Computed values

formula, symmetry, system, functional, remark, result, experiment
hexagonal Pt2Zn4AlSi, No. 187, -, WC, -, density of states within about 0.2 eV of the Fermi energy 0.160 states/eV per atom, -
CeCuGe, P63/mmc, -, DFT (r2SCAN), -, density of states within about 0.2 eV of the Fermi energy 0.632 states/eV per atom; spin polarisation near the Fermi level 83.01 %; highest spin moment of any atom 0.968 μB, "ordered moment = 1.11 μB (for Ce, 1.5 K, neutron powder diffraction)"
orthorhombic Ta2NbSi6, No. 21, -, DFT (r2SCAN), -, density of states within about 0.2 eV of the Fermi energy 0.313 states/eV per atom, -
IrCuAl2, Cmme, -, MS0, -, density of states within about 0.2 eV of the Fermi energy 0.080 states/eV per atom, -
tetragonal Ti4Mo, No. 87, -, r2SCAN+rVV10, -, density of states within about 0.2 eV of the Fermi energy 1.494 states/eV per atom, -
tetragonal W3Fe5, No. 123, at 3 GPa, DFT (r2SCAN), -, density of states within about 0.2 eV of the Fermi energy 0.518 states/eV per atom; spin polarisation near the Fermi level 14.12 %; highest spin moment of any atom 2.446 μB, -
tetragonal TaW2Ti2, No. 139, on the lattice of TaW2Mo2, r2SCAN+SOC, -, density of states within about 0.2 eV of the Fermi energy 1.251 states/eV per atom, -
monoclinic In4N2PAs, No. 6, -, hybrid DFT (HSE06), -, density of states within about 0.2 eV of the Fermi energy 0.105 states/eV per atom, -
cubic IrRuCuAl, No. 216, -, DFT (r2SCAN), -, density of states within about 0.2 eV of the Fermi energy 1.120 states/eV per atom; Fermi velocity averaged over the Fermi surface 3.479 10⁵ m/s; polarization-averaged intraband plasma energy 5.582 eV; ρ0λ averaged over transport directions 6.671 10⁻¹⁶ Ω m², -
tetragonal Ti2NbIn, No. 123, -, SOGGA11, -, density of states within about 0.2 eV of the Fermi energy 1.049 states/eV per atom; Fermi velocity averaged over the Fermi surface 3.079 10⁵ m/s, -
Mn2C, I4/mcm, -, mBEEF, -, density of states within about 0.2 eV of the Fermi energy 0.859 states/eV per atom; spin polarisation near the Fermi level 40.45 %; highest spin moment of any atom 2.173 μB, -
trigonal Zr2TaSiC4, No. 156, -, v2-sregTM, -, density of states within about 0.2 eV of the Fermi energy 0.402 states/eV per atom, -
rhombohedral Hf2MoAl3, No. 166, -, rMS-RPBEl, -, density of states within about 0.2 eV of the Fermi energy 0.662 states/eV per atom, -
cubic ZrIrZnIn, No. 216, -, AM05, -, density of states within about 0.2 eV of the Fermi energy 0.220 states/eV per atom; Fermi velocity averaged over the Fermi surface 2.686 10⁵ m/s, -
orthorhombic Ba2PtAu, No. 38, -, r2SCAN+SOC, -, density of states within about 0.2 eV of the Fermi energy 0.567 states/eV per atom; Fermi velocity averaged over the Fermi surface 4.903 10⁵ m/s, -
hcp Rb, P63/mmc, -, DFT (PBEsol), -, density of states within about 0.2 eV of the Fermi energy 0.880 states/eV per atom; Fermi velocity averaged over the Fermi surface 7.094 10⁵ m/s; G_VRH 0.85 GPa; aggregate Young's modulus Y (VRH) 2.34 GPa; E − E_bcc 2.34 meV atom⁻¹; Voigt-Reuss-Hill Poisson ratio ν_VRH 0.367, "Rb (Im-3m): Poisson's ratio = 0.352 (Voigt-Reuss-Hill average of measured elastic constants); Rb (bcc, Im-3m): shear modulus = 0.91 GPa (298 K, annealed), Young's modulus = 2.35 GPa (298 K)"
B2 VRu, -, +4.5% uniaxial strain along [111], DFT (PBEsol), -, density of states within about 0.2 eV of the Fermi energy 1.651 states/eV per atom; Fermi velocity averaged over the Fermi surface 2.940 10⁵ m/s; strain energy 21.04 meV atom⁻¹; tension-positive uniaxial stress 11.30 GPa, -
2H-NbSe2, P63/mmc, +4.5% biaxial strain in the (0001) plane, r2SCAN+rVV10, -, density of states within about 0.2 eV of the Fermi energy 1.078 states/eV per atom; strain energy 50.53 meV atom⁻¹; average in-plane stress (tensile positive) 7.390 GPa, -
cubic IrPtGe, No. 216, -, WC, -, density of states within about 0.2 eV of the Fermi energy 0.318 states/eV per atom; Fermi velocity averaged over the Fermi surface 9.773 10⁵ m/s, -
orthorhombic CdMg2OTe2, No. 21, -, DFT (r2SCAN), -, density of states within about 0.2 eV of the Fermi energy 0.032 states/eV per atom, -
Ni2PdSi2, P4/mbm, -, DFT-LDA, -, density of states within about 0.2 eV of the Fermi energy 0.155 states/eV per atom, -
hexagonal WC, P-6m2, -, r2SCAN+SOC, -, density of states within about 0.2 eV of the Fermi energy 0.133 states/eV per atom, -
Cu2In, R3m, -, LDA (VWN), doubtful, density of states within about 0.2 eV of the Fermi energy 0.346 states/eV per atom; Fermi velocity averaged over the Fermi surface 8.767 10⁵ m/s, -
fluorite-type NiSi2, -, -, revTPSS, -, density of states within about 0.2 eV of the Fermi energy 0.305 states/eV per atom; Fermi velocity averaged over the Fermi surface 6.340 10⁵ m/s, -